Relaxed structures from a DFT study of Ni on Zr's site in ZrO2 (P42/nmc)

They can include metastable forms and reference structures, such as a clean host or a free molecule. Learned potentials proposed many of the starting structures, and made any amorphous part.

A periodic cell (NiO40Zr19, charge -4), relaxed in DD-RSH-CAM with forces of up to 0.10 eV/Å left:
60
Lattice="3.6008 7.2017 -5.2272 3.6008 7.2017 5.2272 7.2017 -3.6008 -5.2272" pbc="T T T"
O 9.896 2.403 -8.256
O 8.235 4.559 -7.516
Zr 6.41 4.512 -6.487
Zr 9.975 4.644 -6.408
O 6.457 2.668 -5.653
O 9.61 2.715 -5.683
O 13.59 9.812 -5.569
O 6.311 6.328 -5.45
O 9.695 6.44 -5.448
O 11.609 8.122 -4.999
O 7.952 8.171 -4.962
O 8.069 0.83 -4.917
O 4.69 4.434 -4.868
O 8.037 4.566 -4.862
Zr 8.11 2.697 -3.971
Zr 11.65 6.296 -4.013
Zr 8.179 9.918 -3.959
Zr 8.145 -0.94 -3.875
Zr 4.428 2.649 -3.903
Zr 4.558 6.252 -3.903
Zr 8.083 6.42 -3.88
Zr 11.738 9.863 -3.922
O 6.4 10.24 -3.083
O 6.279 2.647 -3.01
O 9.92 2.704 -2.994
O 9.958 10.234 -3.018
O 6.338 -0.767 -2.868
O 2.591 2.657 -2.936
O 6.319 6.074 -2.896
O 9.898 6.109 -2.894
O 8.354 8.163 -2.529
O 8.112 1.104 -2.353
O 4.359 7.905 -2.4
O 11.572 8.084 -2.376
O 4.482 1.02 -2.293
O 4.459 4.394 -2.259
O 8.078 4.346 -2.225
O 8.169 11.871 -2.226
Zr 6.336 0.969 -1.403
Zr 6.295 11.638 -1.384
Zr 2.709 0.905 -1.258
Zr 9.895 4.395 -1.343
Zr 2.599 4.526 -1.331
Zr 6.252 4.601 -1.296
Ni 5.451 8.886 -1.326
Zr 9.838 7.998 -1.228
O 2.609 2.715 -0.36
O 6.216 2.735 -0.34
O 9.929 6.19 -0.285
O 6.404 9.974 -0.215
O 6.359 6.133 -0.031
O 0.963 0.874 0.344
O 8.274 4.424 0.335
O 4.363 4.563 0.307
O 8.364 8.06 0.385
O 4.127 7.997 0.52
Zr 8.124 6.241 1.281
Zr 4.649 6.257 1.439
O 6.438 6.328 2.459
O 4.538 7.941 2.997

A periodic cell (NiO40Zr19, charge -4), relaxed in DD-RSH-CAM with forces of up to 0.11 eV/Å left:
60
Lattice="3.6008 7.2017 -5.2272 3.6008 7.2017 5.2272 7.2017 -3.6008 -5.2272" pbc="T T T"
O 9.887 2.316 -8.319
O 8.21 4.529 -7.542
Zr 6.354 4.523 -6.478
Zr 9.921 4.653 -6.443
O 9.59 2.751 -5.733
O 6.497 2.682 -5.642
O 13.745 9.816 -5.631
O 6.316 6.361 -5.484
O 9.745 6.466 -5.484
O 11.677 8.202 -5.062
O 8.088 0.85 -4.924
O 8.053 4.595 -4.875
O 7.939 8.224 -4.944
O 4.789 4.437 -4.834
Zr 8.11 2.731 -3.986
Zr 8.104 -0.941 -3.949
Zr 4.547 6.286 -3.937
Zr 11.649 6.32 -3.929
Zr 8.083 6.477 -3.909
Zr 11.678 9.865 -3.897
Zr 8.086 9.96 -3.878
Zr 4.399 2.667 -3.841
O 9.941 2.761 -3.061
O 6.288 2.587 -2.989
O 9.907 10.233 -2.998
O 6.333 -0.769 -2.866
O 9.812 6.002 -2.88
O 6.343 6.102 -2.912
O 6.276 9.956 -2.875
O 2.648 2.766 -2.77
O 4.254 7.927 -2.505
O 8.363 8.152 -2.514
O 8.147 0.997 -2.363
O 11.527 8.108 -2.373
O 4.465 0.995 -2.271
O 8.065 4.22 -2.213
O 4.495 4.401 -2.224
O 8.105 11.77 -2.239
Zr 6.353 1.02 -1.402
Zr 9.915 4.416 -1.385
Zr 2.604 4.52 -1.331
Zr 6.286 4.584 -1.321
Ni 5.576 8.724 -1.282
Zr 6.276 11.63 -1.3
Zr 2.695 0.962 -1.25
Zr 9.826 8.037 -1.2
O 6.198 2.767 -0.305
O 9.966 6.213 -0.284
O 2.591 2.73 -0.249
O 6.43 10.034 -0.087
O 6.366 6.095 -0.04
O 0.959 0.89 0.255
O 8.336 4.414 0.328
O 4.29 8.029 0.273
O 4.258 4.574 0.361
O 8.342 8.065 0.409
Zr 8.12 6.234 1.293
Zr 4.65 6.32 1.373
O 6.405 6.274 2.437
O 4.567 7.985 2.885

A periodic cell (NiO40Zr19, charge -3, net moment 1 μB), relaxed in DD-RSH-CAM with forces of up to 0.11 eV/Å left:
60
Lattice="3.6008 7.2017 -5.2272 3.6008 7.2017 5.2272 7.2017 -3.6008 -5.2272" pbc="T T T"
O 9.853 2.383 -8.248
O 8.176 4.506 -7.54
Zr 6.348 4.51 -6.492
Zr 9.912 4.607 -6.476
O 6.446 2.69 -5.591
O 9.77 2.742 -5.632
O 13.6 9.838 -5.574
O 6.34 6.338 -5.493
O 9.816 6.399 -5.514
O 8.046 8.17 -4.989
O 8.155 0.876 -4.882
O 4.693 4.467 -4.885
O 8.082 4.557 -4.892
O 11.619 8.115 -4.926
Zr 8.084 -0.941 -3.96
Zr 4.445 2.682 -3.884
Zr 8.118 2.723 -3.934
Zr 4.509 6.287 -3.905
Zr 11.678 6.327 -3.888
Zr 8.062 6.407 -3.903
Zr 8.079 9.897 -3.888
Zr 11.683 9.903 -3.919
O 6.299 2.635 -2.959
O 9.947 2.775 -2.997
O 6.325 -0.79 -2.904
O 6.301 6.089 -2.94
O 9.876 6.11 -2.933
O 6.269 9.98 -2.907
O 9.909 10.078 -2.948
O 2.648 2.699 -2.836
O 4.279 7.921 -2.493
O 8.258 8.109 -2.506
O 4.476 0.955 -2.317
O 8.135 1.03 -2.28
O 8.086 4.37 -2.25
O 11.584 8.02 -2.304
O 8.114 11.752 -2.262
O 4.476 4.405 -2.248
Zr 6.314 0.992 -1.358
Zr 9.915 4.44 -1.358
Zr 2.707 0.919 -1.279
Zr 2.627 4.516 -1.298
Zr 6.28 4.602 -1.313
Zr 9.791 8.076 -1.27
Ni 5.592 8.742 -1.307
Zr 6.315 11.647 -1.295
O 2.652 2.692 -0.27
O 6.281 2.765 -0.305
O 9.971 6.257 -0.326
O 6.34 6.156 -0.086
O 6.399 10.034 -0.096
O 0.93 0.871 0.247
O 8.287 4.467 0.328
O 4.376 8.122 0.325
O 4.345 4.525 0.351
O 8.329 8.094 0.367
Zr 4.607 6.311 1.32
Zr 8.087 6.3 1.273
O 6.357 6.293 2.41
O 4.55 8.055 2.896

A periodic cell (NiO40Zr19, net moment 2 μB), relaxed in DD-RSH-CAM with forces of up to 0.11 eV/Å left:
60
Lattice="3.6008 7.2017 -5.2272 3.6008 7.2017 5.2272 7.2017 -3.6008 -5.2272" pbc="T T T"
O 9.928 2.806 -8.114
O 8.044 4.496 -7.568
Zr 6.283 4.509 -6.541
Zr 9.837 4.537 -6.481
O 6.272 2.732 -5.563
O 6.267 6.298 -5.558
O 9.853 2.68 -5.515
O 9.831 6.373 -5.528
O 13.519 9.872 -5.513
O 8.018 0.962 -5.009
O 4.442 4.449 -5.015
O 8.158 4.529 -4.951
O 11.768 8.068 -4.985
O 8.009 8.151 -4.942
O 4.557 8.087 -4.613
Zr 8.099 -0.786 -3.98
Zr 4.501 2.667 -3.967
Zr 8.116 2.737 -3.923
Zr 4.5 6.177 -3.944
Zr 11.688 6.309 -3.907
Zr 8.082 6.357 -3.923
Zr 8.077 9.949 -3.933
Zr 11.722 9.875 -3.933
O 2.698 2.607 -2.956
O 6.298 6.028 -2.999
O 6.289 10.151 -3.001
O 6.353 -1.068 -2.894
O 9.912 2.645 -2.904
O 6.291 2.765 -2.941
O 9.879 6.421 -2.92
O 9.881 9.792 -2.946
O 8.048 0.926 -2.372
O 4.435 4.481 -2.37
O 11.74 8.119 -2.385
O 8.152 11.708 -2.373
O 4.555 0.877 -2.349
O 8.152 4.462 -2.324
O 7.977 8.072 -2.295
O 4.741 8.06 -1.876
Zr 6.288 4.561 -1.374
Zr 6.301 11.609 -1.359
Zr 2.749 0.914 -1.331
Zr 6.32 0.951 -1.309
Zr 2.681 4.537 -1.328
Zr 9.867 4.451 -1.258
Zr 9.877 8.097 -1.343
Ni 6.563 8.068 -1.078
O 2.633 2.744 -0.345
O 6.334 2.708 -0.318
O 9.96 6.271 -0.307
O 6.37 6.366 -0.299
O 6.358 9.777 -0.329
O 4.556 4.53 0.235
O 8.117 4.487 0.287
O 8.216 8.064 0.279
O 4.275 8.11 0.39
Zr 4.496 6.298 1.303
Zr 8.12 6.256 1.308
O 6.301 6.379 2.29
O 4.476 8.121 3.032

A periodic cell (NiO40Zr19, charge +2, net moment 2 μB), relaxed in DD-RSH-CAM with forces of up to 0.13 eV/Å left:
60
Lattice="3.6008 7.2017 -5.2272 3.6008 7.2017 5.2272 7.2017 -3.6008 -5.2272" pbc="T T T"
O 9.973 2.889 -8.059
O 10.027 6.026 -8.082
O 7.997 4.511 -7.601
Zr 6.217 4.47 -6.576
Zr 9.692 4.528 -6.492
O 6.248 6.295 -5.67
O 6.367 2.731 -5.555
O 13.541 9.861 -5.491
O 9.895 2.725 -5.406
O 9.943 6.31 -5.441
O 4.515 4.449 -5.058
O 8.085 0.96 -5.031
O 8.125 4.55 -4.976
O 11.765 8.106 -4.992
O 8.057 8.109 -4.943
Zr 4.475 6.201 -4.055
Zr 8.109 -0.789 -4.011
Zr 4.435 2.707 -3.972
Zr 8.06 9.911 -3.959
Zr 8.031 2.742 -3.949
Zr 8.042 6.338 -3.877
Zr 11.662 6.397 -3.887
Zr 11.729 9.936 -3.922
O 6.213 6.137 -3.001
O 6.254 10.023 -2.958
O 2.67 2.509 -2.949
O 6.249 2.809 -2.93
O 9.881 6.421 -2.872
O 9.87 9.837 -2.942
O 9.773 2.63 -2.814
O 7.984 0.886 -2.393
O 4.369 4.441 -2.446
O 11.778 8.116 -2.406
O 8.066 11.741 -2.424
O 4.565 0.764 -2.337
O 8.096 4.538 -2.339
O 8.013 8.111 -2.316
Zr 6.189 4.418 -1.47
Zr 2.698 0.927 -1.381
Zr 6.203 11.644 -1.371
Zr 9.828 4.473 -1.251
Zr 2.691 4.595 -1.278
Zr 9.895 8.112 -1.344
Zr 6.29 0.877 -1.246
O 4.67 8.065 -1.127
Ni 6.652 8.22 -1.083
O 6.645 6.362 -0.451
O 6.316 2.692 -0.318
O 2.729 2.76 -0.346
O 9.95 6.306 -0.276
O 6.399 9.866 -0.284
O 4.614 4.585 0.17
O 8.218 4.474 0.294
O 4.579 8.065 0.299
O 8.25 8.126 0.257
O 0.976 0.91 0.464
Zr 8.211 6.276 1.311
Zr 4.334 6.22 1.431
O 6.283 6.352 2.034
O 4.415 8.024 2.899

A periodic cell (NiO40Zr19, charge +1, net moment 1 μB), relaxed in DD-RSH-CAM with forces of up to 0.16 eV/Å left:
60
Lattice="3.6008 7.2017 -5.2272 3.6008 7.2017 5.2272 7.2017 -3.6008 -5.2272" pbc="T T T"
O 9.824 2.649 -8.048
O 8.082 4.596 -7.505
Zr 6.305 4.573 -6.483
Zr 9.883 4.596 -6.443
O 6.229 2.72 -5.583
O 9.9 2.761 -5.486
O 6.154 6.43 -5.54
O 13.776 10.02 -5.479
O 9.9 6.411 -5.417
O 8.019 8.2 -5.072
O 8.096 1.081 -5.005
O 4.456 4.41 -5.047
O 11.94 8.074 -4.981
O 8.094 4.601 -4.939
Zr 4.595 2.574 -4.054
Zr 11.706 9.834 -3.95
Zr 8.142 -0.588 -3.902
Zr 8.145 2.832 -3.88
Zr 7.958 6.475 -3.949
Zr 8.132 9.885 -3.881
Zr 4.429 6.014 -3.835
Zr 11.545 6.268 -3.828
O 4.673 8.095 -3.668
O 6.284 2.729 -2.951
O 6.286 5.908 -2.999
O 6.364 10.295 -3.009
O 9.961 2.68 -2.895
O 9.934 9.785 -2.914
O 6.385 -0.934 -2.787
O 9.717 6.29 -2.823
O 7.975 8.107 -2.453
O 4.616 0.914 -2.425
O 8.086 0.997 -2.38
O 4.346 4.393 -2.395
O 11.659 7.944 -2.361
O 8.257 11.813 -2.423
O 8.08 4.294 -2.256
O 4.642 7.986 -2.236
Zr 2.776 0.949 -1.518
Zr 6.188 4.456 -1.387
Zr 9.791 8.072 -1.365
Zr 6.395 11.842 -1.418
Zr 6.327 0.928 -1.327
Zr 9.804 4.532 -1.316
Zr 2.583 4.58 -1.252
Ni 6.42 7.938 -1.098
O 6.464 9.845 -0.714
O 2.375 2.65 -0.411
O 6.389 2.673 -0.275
O 6.206 6.139 -0.288
O 10.102 6.244 -0.206
O 4.383 4.412 0.191
O 8.22 7.956 0.197
O 8.234 4.463 0.344
O 4.384 8.131 0.313
Zr 4.575 6.243 1.189
Zr 8.192 6.224 1.35
O 6.306 9.649 1.95
O 6.346 6.468 2.26
O 4.447 8.243 3.03

A periodic cell (NiO40Zr19, charge +3, net moment 5 μB), relaxed in DD-RSH-CAM with forces of up to 0.16 eV/Å left:
60
Lattice="3.6008 7.2017 -5.2272 3.6008 7.2017 5.2272 7.2017 -3.6008 -5.2272" pbc="T T T"
O 9.807 2.684 -8.122
O 8.002 4.461 -7.619
Zr 9.82 4.507 -6.671
Zr 6.272 4.431 -6.505
O 6.171 6.239 -5.557
O 10.247 2.861 -5.515
O 13.531 10.012 -5.527
O 6.327 2.705 -5.419
O 9.992 6.205 -5.398
O 8.12 4.473 -5.021
O 8.088 8.008 -4.978
O 8.411 1.003 -4.872
O 11.868 8.083 -4.913
Zr 4.336 6.306 -4.043
Zr 8.162 -0.846 -3.908
Zr 4.642 2.698 -3.852
Zr 8.115 2.756 -3.854
Zr 8.098 6.225 -3.941
Zr 7.992 9.819 -3.947
Zr 11.602 9.936 -3.911
Zr 11.641 6.582 -3.582
O 6.187 6.029 -2.968
O 9.972 2.651 -2.9
O 2.816 2.979 -2.871
O 6.311 10.136 -2.853
O 6.31 -0.95 -2.823
O 6.351 2.82 -2.814
O 9.788 6.452 -2.776
O 9.77 9.776 -2.841
O 4.611 4.64 -2.466
O 8.204 11.829 -2.466
O 8.209 4.502 -2.354
O 4.516 7.98 -2.405
O 7.833 7.976 -2.398
O 4.558 0.959 -2.32
O 8.043 0.964 -2.318
O 11.621 8.135 -2.198
Ni 6.169 7.58 -1.681
Zr 6.333 11.897 -1.476
Zr 2.707 0.852 -1.315
Zr 6.454 4.408 -1.253
Zr 9.618 8.146 -1.32
Zr 6.323 0.791 -1.227
Zr 2.656 4.559 -1.193
Zr 9.979 4.641 -1.247
O 6.196 6.28 -0.372
O 5.886 9.006 -0.361
O 2.708 2.658 -0.253
O 6.396 2.608 -0.219
O 9.953 6.408 -0.196
O 7.841 11.532 0.115
O 4.527 4.385 0.188
O 0.892 0.947 0.269
O 8.039 4.564 0.268
O 8.196 8.167 0.309
O 5.032 8.476 0.439
Zr 4.591 6.121 1.232
Zr 8.135 6.394 1.309
O 6.33 6.505 2.258
O 4.5 8.329 2.893
